DFT results

According to HSE06@PBE, SrSnO3 (P4/mbm) (-0.75% biaxial strain in the (001) plane) has a calculated E_g of 2.97 eV. As measured, SrSnO3 (Pnma) has an optical gap of 3.88 eV (298 K, direct allowed transition, undoped, UV-visible absorption).
According to vdW-DF-C09, ordered Ga₀.₅In₀.₅As₀.₅Sb₀.₅ (Pmm2, #25) ([100], [010] shear strain component = +2.25%) has a calculated E_g of 0.00 eV.
According to LDA, MoPI (P6̄m2, #187) (under an applied pressure of 1.5 GPa) has a calculated E_g of 0.00 eV.
At the HSE06 level, GaInNSb (Cm, #8) shows a calculated E_g of 0.00 eV.
According to PBEsol, Zn2SSe (P3m1) has a calculated E_g of 1.42 eV.
At the LDA level, TaBiSr₂O₆ (Pmm2, #25) (under an applied pressure of 2 GPa) shows a calculated E_g of 1.61 eV.
According to PBE, Li2MgSnGe2 (R3m) (+1.6% biaxial strain in the (0001) plane, other dimensions held) has a calculated E_g of 0.00 eV.
At the r2SCAN level, B2 MgAu (Pm-3m) shows a calculated E_g of 0.00 eV.
At the PBEsol level, InLaMgO₄ (I4mm, #107) (at the lattice parameters of MgLaYO₄) shows a calculated E_g of 1.43 eV.
At the PBE level, Al₇Cu₃Co₂Ru₂ (P4mm, #99) (under an applied pressure of 9 GPa) shows a calculated E_g of 0.00 eV.
According to PBEsol, CaLaMn2O6 (Fm-3m) has a calculated E_g of 0.00 eV.
According to HSE06, ZnCdSe2 (P3m1) (+2.4% biaxial strain in the (0001) plane) has a calculated E_g of 1.68 eV. Experimentally, unstrained ZnCdSe2 (alloy, F-43m) has a band gap of 2.1 eV (experimental value quoted from Adachi's 2009 compilation).